Q: What does PBE+D3(BJ) give for S₃SeTiW in P3m1 (-0.75% biaxial strain parallel to (0001))?
A: The cell volume per atom is 18 A^3/atom.

Task: estimate the SevenNet-l3i5 (machine-learned potential) result for ordered Mg₀.₄Zn₀.₆O in Cm (+1% axial strain in the [100] direction).
Answer: cell volume per atom 12 A^3/atom

Task: estimate the PET-MAD-S 1.6 (machine-learned potential) result for BClHfN₂ in I4̄m2.
Answer: cell volume per atom 14 A^3/atom

Q: What does PET-OMat-S (machine-learned potential) give for GaInNSb in R3m (-0.8% axial strain in the [0001] direction)?
A: The cell volume per atom is 22 A^3/atom.

Task: estimate the GFN1-xTB (tight binding) result for Ge₂Si in I4/mmm (remark: doubtful: it relaxed to a cell whose proportions differ from the given one's by over 8%).
Answer: cell volume per atom 21 A^3/atom

Q: What does DFT (LDA) give for S₄SnTi in P3̄m1 (-0.8% biaxial strain parallel to (0001))?
A: The cell volume per atom is 19 A^3/atom.

Q: What does DFT (PBE) give for Sc₂Si₃V₃ in Amm2?
A: The cell volume per atom is 15 A^3/atom.

Q: What does revPBE give for NbO₄Y in P4̄m2?
A: The cell volume per atom is 12 A^3/atom.
In experiments on NbO4Y (C2/c), the volume is 12.36 Å³/atom (diffraction).

Q: What does PET-OMAD-S (machine-learned potential) give for CuLi₂S₂ in I4̄?
A: The cell volume per atom is 16 A^3/atom.

Task: estimate the rev-vdW-DF2 result for AlB2P3 in Cmcm.
Answer: cell volume per atom 17 A^3/atom

Q: What does DFT (r2SCAN) give for AlCCrNb in P6̄m2 (+2.4% biaxial strain parallel to (112̄0))?
A: The cell volume per atom is 13 A^3/atom.

Task: estimate the DFT (PBE) result for CoCuAl in Pm (at 5 GPa).
Answer: cell volume per atom 12 A^3/atom